Calculated properties

At the PET-OMAD-S (machine-learned potential) level, tetragonal AlIn2Y [P4/mmm, tetragonal] shows a volume of 22.1 Å³ per atom.

According to DFT-LDA, orthorhombic SiTa [Pnma, orthorhombic] (+1% uniaxial strain along [001]) has a volume of 14.8 Å³ per atom.

According to r²SCAN, cubic BiIn4Sb3Sn4 [P-43m, cubic] has a volume of 32.7 Å³ per atom.

Experiment gives unstrained PbTe (Fm-3m) a volume of 33.73 Å³/atom (diffraction). According to LC-ωPBE+SOC, hexagonal lead monotelluride [P63/mmc, hexagonal] (-1.2% biaxial strain in the (11-20) plane) has a volume of 33.6 Å³ per atom.